{"compound": "SnSiC2", "space_group": "P3m1", "system": "In substituting for Sn (site 2 of 3), 1 in 12", "method": "DFT-PBEsol", "cell length a [Å]": 3.312, "length of lattice vector c [Å]": 16.47, "average nearest-neighbor distance at the 4-coordinate dopant site [Å]": 2.161, "ΔV/V (per-atom volumes) [%]": -0.109}
{"compound": "monoclinic gallium(III) oxide(100) surface", "system": "film thickness 11.9 Å", "method": "RPBE", "CBM depth below vacuum [eV]": 4.78, "experiment": "electron affinity = 4 eV (single crystal, (100) face, photoemission spectroscopy)"}
{"compound": "Li2CdGeSe4", "space_group": "I-42m, #121", "system": "zinc on the cadmium site, substituted fraction x = 1/5", "method": "r2SCAN+D3(BJ)-ATM", "substitution energy E_sub [eV]": -0.01}
{"compound": "PdSeS(001) surface", "space_group": "P2_1/c, #14", "system": "film thickness 11.6 Å", "method": "DFT-PBEsol", "electron work function [eV]": 4.77}
{"compound": "BaGa4Sn(11-20) surface", "space_group": "P3m1, #156", "system": "film thickness 4.8 Å", "method": "DFT-PBEsol", "mean NN distance [Å]": 2.773, "z_max − z_min of the slab's atomic positions [Å]": 3.088, "shortest interatomic contact [Å]": 2.594}
{"compound": "cotunnite-type strontium hydride(001) surface", "space_group": "Pnma, #62", "system": "film thickness 10.8 Å", "method": "HSE06@PBE", "E_vac − E_VBM [eV]": 5.05}
{"compound": "V2CAs(11-20) surface", "space_group": "P6_3/mmc, #194", "system": "film thickness 7.7 Å", "method": "DFT (r2SCAN)", "electron work function [eV]": 4.60}
{"compound": "tin(IV) sulfide", "space_group": "I4_1/amd, #141", "system": "aluminum on the tin site, substituted fraction x = 1/8", "method": "r2SCAN+rVV10", "remark": "doubtful: it includes the strain energy of another functional's geometry", "substitution energy E_sub [eV]": -0.40}
{"compound": "Ta2Nb3CN4", "space_group": "Cm, #8", "system": "neutral missing niobium atom (next to 3 C and 3 N), 30-atom supercell, referenced to the pure elements", "method": "DFT-PBEsol", "formation enthalpy [eV]": 4.42}
{"compound": "ordered Ta0.2Nb0.8N", "space_group": "P-6m2, #187", "system": "neutral missing nitrogen atom (site 2 of 3), 40-atom supercell, referenced to the pure elements", "method": "DFT (r2SCAN)", "formation enthalpy [eV]": 4.85}
{"compound": "diamond cubic Si", "space_group": "Fd-3m", "system": "(111) surface, 12.6 Å film, hydrogen-capped", "method": "DFT-PBE", "E_vac − E_VBM [eV]": 4.78}
{"compound": "HfSn3Si2Ge2O16", "space_group": "Pmm2, #25", "method": "HSE06@PBE", "calculated E_g [eV]": 3.57}
{"compound": "Bi2InSbS2Te4", "system": "neutral antisite bismuth on the tellurium sublattice (site 4 of 4) in a sheet, 20-site supercell", "method": "DFT-PBEsol", "remark": "doubtful", "M_tot per cell [μB]": 0.326, "maximum local spin moment [μB]": 0.057}
{"compound": "Al3GaTeSeS2", "space_group": "P1", "method": "SevenNet-l3i5 (machine-learned potential)", "cell volume per atom [A^3/atom]": 26.8}
{"compound": "B2 TiFe(110) surface", "system": "film thickness 4.1 Å", "method": "r2SCAN+rVV10", "DOS within ~0.2 eV of E_F [states/eV per atom]": 1.315}
{"compound": "CdMnCl4", "system": "two-dimensional crystal", "method": "WC", "CBM depth below vacuum [eV]": 4.16}
{"compound": "ordered Ge2.5Si0.5N4", "space_group": "R-3m, #166", "method": "hybrid DFT (HSE06)", "calculated widest gap in the density of states around E_F [eV]": 3.483, "calculated HOMO-LUMO energy gap ΔE_HL [eV]": 3.483}
{"compound": "In3PAsSb(11-20) surface", "space_group": "P3m1, #156", "system": "film thickness 4.4 Å", "method": "DFT-PBEsol", "mean NN distance [Å]": 2.582, "z_max − z_min of the slab's atomic positions [Å]": 3.191, "shortest interatomic contact [Å]": 2.489}
{"compound": "LiBiS2", "space_group": "R-3m, #166", "method": "DFT (r2SCAN)", "calculated E_g [eV]": 1.77}
{"compound": "ordered Zr0.5Ti0.5Si", "system": "(100)-oriented film, around 10 Å in thickness, indices relative to the ordered structure's axes", "method": "DFT (r2SCAN)", "DOS within ~0.2 eV of E_F [states/eV per atom]": 0.527}
{"compound": "ferroelectric orthorhombic zirconium dioxide(100) surface", "system": "film thickness 13.3 Å", "method": "DFT-PBE", "γ_surf [J/m2]": 1.13, "experiment": "ZrO2 (monoclinic, P21/c): mean surface energy = 2.9 J/m² (surface enthalpy, hydrated surface, averaged over facets, calorimetry on nanoparticles)"}
{"compound": "LiGeSi(11-20) surface", "space_group": "R3m, #160", "system": "film thickness 9.7 Å", "method": "DFT-PBE", "DOS within ~0.2 eV of E_F [states/eV per atom]": 0.298}
{"compound": "MgScAlO4", "space_group": "R3m", "system": "Ti substituting for Al, under +0.5% of biaxial strain in the (0001) plane (on the ordered crystal's own axes), 1 in 4", "method": "DFT-PBE", "maximum local spin moment [μB]": 0.792}
{"compound": "MoSiC2", "space_group": "P6_3mc, #186", "system": "neutral antisite carbon on the silicon sublattice, 32-atom supercell, referenced to the pure elements", "method": "DFT (LDA)", "remark": "doubtful: it includes the strain energy of another functional's geometry", "formation enthalpy [eV]": 3.88}
{"compound": "InGa2AsSb2(11-20) surface", "space_group": "P3m1, #156", "system": "film thickness 6.6 Å", "method": "r2SCAN+D4", "remark": "doubtful: it includes the strain energy of another functional's geometry", "γ_surf [J/m2]": 0.58}
{"compound": "wurtzite aluminium phosphide", "system": "lead on the aluminum site, substituted fraction x = 1/18", "method": "DFT (LDA)", "remark": "doubtful: it includes the strain energy of another functional's geometry", "substitution energy E_sub [eV]": 2.51}
{"compound": "Al2CS", "space_group": "R3m", "method": "DFT-PBE", "calculated lowest direct band-gap energy E_dir [eV]": 1.816}
{"compound": "Si5CGe4(11-20) surface", "space_group": "R3m, #160", "system": "film thickness 3.8 Å", "method": "DFT-PBEsol", "calculated E_g [eV]": 0.57}
{"compound": "FeCo2Ni2", "space_group": "I4/mmm", "system": "(110) surface, 3.5 Å film", "method": "DFT-PBE", "magnetization M [μ_B/atom]": 1.59}
{"compound": "AlB2-type VB2", "space_group": "P6/mmm", "system": "neutral N interstitial, 24-atom cell", "method": "DFT (r2SCAN)", "largest atomic shift in the host crystal [Å]": 0.183}
{"compound": "ordered WS1.5Se0.5", "space_group": "P2/m, #10", "system": "two-dimensional crystal, thickness of 4 layers", "method": "DFT (LDA)", "remark": "doubtful", "CBM depth below vacuum [eV]": 4.11}
{"compound": "MoTaS4", "space_group": "P-6m2", "system": "Sb substituting for S (next to 3 Ta), 1 in 16", "method": "PBE+D3(BJ)", "cell length a [Å]": 3.197, "length of lattice vector c [Å]": 12.41, "average nearest-neighbor distance at the 3-coordinate dopant site [Å]": 2.921, "ΔV/V (per-atom volumes) [%]": 1.434}